DFT results

[GGA-PBEsol] WFr2OCl5 in I4mm, #107: wavenumber of the lowest-lying optical phonon at the Brillouin zone centre (negative if imaginary) = 23.17 cm⁻¹
[r²SCAN] GaInSb2 in P3m1, #156: wavenumber of the lowest-lying optical phonon at the Brillouin zone centre (negative if imaginary) = 25.40 cm⁻¹, mean phonon thermal conductivity κph at a temperature of 300 K = 11.12 W m-1 K-1, phonon thermal conductivity perpendicular to the c-axis at 300 K = 12.35 W m-1 K-1, isotropic average of the lattice thermal conductivity tensor at 300 K in the absence of isotopic disorder = 11.22 W m-1 K-1; vs measured: Ga0.5In0.5Sb (alloy, F-43m): thermal conductivity 0.053 W/(cm K) (polycrystal, 300 K)
[GGA-PBEsol] NiCuN in P4/nmm, at 12 GPa: DOS within ~0.2 eV of EF = 0.447 states/eV per atom
[HSE06] GdLaON in P2/m: ΔEf = -2.21 eV per atom
[GGA-PBEsol] LuNbO4 (lutetium orthoniobate) in C2/m, #12: volume per atom = 14.6 A^3/atom
[optB86b-vdW] MgCd3F8 in Immm (remark: doubtful: it includes the strain energy of another functional's geometry): ΔEf = -2.60 eV per atom
[GGA-PBEsol] Zr3B4 in Immm, #71: DOS within ~0.2 eV of EF = 0.470 states/eV per atom, GH = 172.9 GPa, modulus of elasticity (Hill average) = 404.1 GPa, Poisson's ratio from the Hill-averaged bulk and shear moduli = 0.168, polycrystalline P-wave velocity = 8.262 km/s, speed of sound (shear waves, polycrystal) = 5.218 km/s
[optB88-vdW] GeP2 (germanium diphosphide) in Pa-3, #205: DOS within ~0.4 eV of EF = 0.347 states/eV per atom
[EAM (force field)] AgPd in Fddd, #70: volume per atom = 15.7 A^3/atom
[GGA-PBEsol] Ti4C2AsP in P-6m2, on the lattice of Ti4C2SbP: room-temperature resistivity = 48.3 μΩ·cm
[RPA@r²SCAN] Sc2S in P-3m1, #164: ΔEf = -1.39 eV per atom
[HISS] SnAu2Mg in P4/mmm, #123: volume per atom = 19.2 A^3/atom
[rVV10] Ga2TeSe2 in Cm, #8 (remark: doubtful: the cell and its end members may not have kept one structure): energy of mixing ΔE_mix (reference states: Ga2Se3 and Ga2Te3, both in space group C2/m) = 13.75 meV per atom
[r²SCAN] Ga2B4N3P3 in C222: bulk modulus B = 190 GPa
[PBEsol+SOC] CrSb2 (chromium diantimonide) in I4/mcm, #140: DOS within ~0.4 eV of EF = 0.753 states/eV per atom, largest local magnetic moment (spin contribution) = 2.664 Bohr magnetons, largest magnitude of the atomic orbital moment μL = 0.011 Bohr magnetons; vs measured: CrSb2 (phase not stated): ordered moment 1.94 μB (for Cr, 4 K, neutron diffraction)
[GGA-PBEsol] HgCd3MgSe5 in R3m, #160: wavenumber of the lowest-lying optical phonon at the Brillouin zone centre (negative if imaginary) = 20.37 cm⁻¹, mean phonon thermal conductivity κph at a temperature of 300 K = 2.078 W m-1 K-1, phonon thermal conductivity perpendicular to the c-axis at 300 K = 2.553 W m-1 K-1, isotropic average of the lattice thermal conductivity tensor at 300 K in the absence of isotopic disorder = 2.116 W m-1 K-1
[GGA-PBEsol] TiNbC in Pmmn, #59: volume per atom = 13.2 A^3/atom
[r²SCAN] V5Pd in Cmmm, at 3 GPa: wavenumber of the lowest-lying optical phonon at the Brillouin zone centre (negative if imaginary) = 146.9 cm⁻¹
[r²SCAN] InBiTe2 in R3m: cell parameter a = 4.458 Å, c = 24.76 Å, mass per unit volume = 6.768 g/cm3, mean distance to the closest neighbouring atom = 3.166 Å
[r²SCAN+SOC] Cu4Cd in I4/m, #87: DOS within ~0.2 eV of EF = 0.276 states/eV per atom
[GGA-PBEsol] ZrTi2WC4 in R3m, #160: DOS within ~0.2 eV of EF = 0.268 states/eV per atom, GH = 201.6 GPa, modulus of elasticity (Hill average) = 489.8 GPa, C11 = 550.4 GPa, C12 = 136.6 GPa, C13 = 171.1 GPa
[GGA-PBEsol] GaMg2 in P-62m, #189, lattice parameters set to Mg2Si values (remark: doubtful): DOS within ~0.2 eV of EF = 0.494 states/eV per atom
[LDA] 3R-copper aluminum dioxide, (10-10) biaxial strain, ε = +2%: wavenumber of the lowest-lying optical phonon at the Brillouin zone centre (negative if imaginary) = 161.8 cm⁻¹, average high-frequency dielectric constant = 5.696, polarization-averaged long-wavelength refractive index = 2.387; vs measured: unstrained CuAlO2 (R-3m): electronic permittivity 3.6 (single crystal, along c, refractive index from interference fringes)
[PET-OMat-S (machine-learned potential)] double perovskite NbScBa2O6, at p = 16 GPa: mean phonon thermal conductivity κph at a temperature of 300 K = 9.152 W m-1 K-1, isotropic average of the lattice thermal conductivity tensor at 300 K in the absence of isotopic disorder = 9.183 W m-1 K-1
[r²SCAN] Rb2VI3F in Immm: largest local magnetic moment (spin contribution) = 2.436 Bohr magnetons
[WC] NbRu2Al in Fm-3m, +1.6% uniaxial strain along [001]: DOS within ~0.2 eV of EF = 0.076 states/eV per atom
[OFR2] SrPdH6 in R-3m, -0.75% uniaxial strain along [0001]: calculated direct band gap = 2.619 eV
[r²SCAN] CuIrBa2 in R3m, #160, at p = 0.5 GPa (remark: doubtful): avg. Fermi velocity vF = 2.788 10⁵ m/s
[RPA@PBEsol] GaFe2Zr in Fm-3m, #225 (remark: doubtful: it includes the strain energy of another functional's geometry): ΔEf = -0.22 eV per atom
[HSE06] AlIrNiTi in F-43m, #216, at p = 8 GPa: DOS within ~0.2 eV of EF = 0.476 states/eV per atom, avg. Fermi velocity vF = 5.098 10⁵ m/s
[PET-OMat-S+D3(BJ) (machine-learned potential)] Ga2Cu2Se3S in C2, #5, at p = 3 GPa: wavenumber of the lowest-lying optical phonon at the Brillouin zone centre (negative if imaginary) = 47.14 cm⁻¹
[rVV10] Hf3S4Te2 in C2/m, #12, (100) biaxial strain, ε = +2%: distance from hafnium to the furthest atom in its first coordination sphere = 2.892 Å, εzz (z normal to the (100) plane) = -1.859 %